DFT results

Compound; Symmetry; System; Theory; Remark; Result; lab value
Be₂Cd₂ZnTe₅; R3m, rhombohedral; -; PET-OMat-S+D3(BJ) (machine-learned potential); -; "second-order elastic constant C44 16.81 GPa; polycrystalline Poisson's ratio ν (Hill average) 0.317; aggregate compressional wave velocity VP 3.646 km s⁻¹; aggregate shear-wave velocity VS 1.888 km s⁻¹; θD from elastic constants 207.4 K"; -
YCoSi; P4/nmm, tetragonal; -; LDA; doubtful: it includes the strain energy of another functional's geometry; formation energy per atom -0.85 eV per atom; -
NaMgTlF₄; I4mm, tetragonal; -; rSCAN; doubtful: it includes the strain energy of another functional's geometry; formation energy per atom -2.98 eV per atom; -
Ge₂GaSbSe₅; R3m, rhombohedral; -; rVV10; -; minimum optical phonon frequency ω_min at the Γ point (imaginary modes negative) -30.14 1/cm; -
Sr₂SeH₂; I4/mmm, tetragonal; [110], [001] shear strain component = +2.25%; optB88-vdW; -; "energy relative to the unstrained structure 0.554 meV/atom; shear stress 0.391 GPa"; -
FeIr₃; P4/mmm, tetragonal; +3.6% (110) biaxial strain, out-of-plane dimension fixed; PBEsol; -; net magnetic moment μ 0.00 μB/atom; -
RbSrMgIn; F4̄3m, cubic; -; HSE06; -; theoretical bandgap 0.00 eV; -
Mg2Hg2S2SeTe; Cm; -; PBEsol; -; "aggregate shear-wave velocity VS 1.590 km s⁻¹; θD from elastic constants 177.8 K"; -
1T-TiS₂; -; -; HSE06+D3(BJ); -; atomic volume 17.9 Å3/atom; volume 18.96 Å³/atom (diffraction)
CaZnGe; P4/nmm, tetragonal; -; PET-MAD-S 1.6 (machine-learned potential); -; minimum optical phonon frequency ω_min at the Γ point (imaginary modes negative) 80.67 1/cm; -
antifluorite Na₂Se; -; -; N12; -; atomic volume 25.8 Å3/atom; volume 26.31 Å³/atom (diffraction)
CaMgSe₂; R3̄m, rhombohedral; -; LDA; -; conduction-band effective mass 0.40 m0; -
Nb₂PdPt₅; C222, orthorhombic; -; PBEsol; -; "density of states within about 0.4 eV of the Fermi energy 0.550 states/eV per atom; VRH shear modulus G 116.3 GPa; Hill-averaged Young's modulus 305.7 GPa; highest Gamma-point phonon wavenumber of the calculated cell 199.5 1/cm; energy relative to the composition-weighted average of NbPd₃ and NbPt₃ in their I4/mmm forms -8.062 meV/atom; polycrystalline Poisson's ratio ν (Hill average) 0.314"; -
Ta₅Cu; Cmmm, orthorhombic; -; PBEsol; -; minimum optical phonon frequency ω_min at the Γ point (imaginary modes negative) 85.67 1/cm; -
Li₂Ga₂SSe₃; C2, monoclinic; -; SevenNet-0 (machine-learned potential); -; formation energy per atom -0.94 eV per atom; -
In₂GaAsPSb; P1, triclinic; -; PET-OMAD-S (machine-learned potential); -; atomic volume 27.2 Å3/atom; -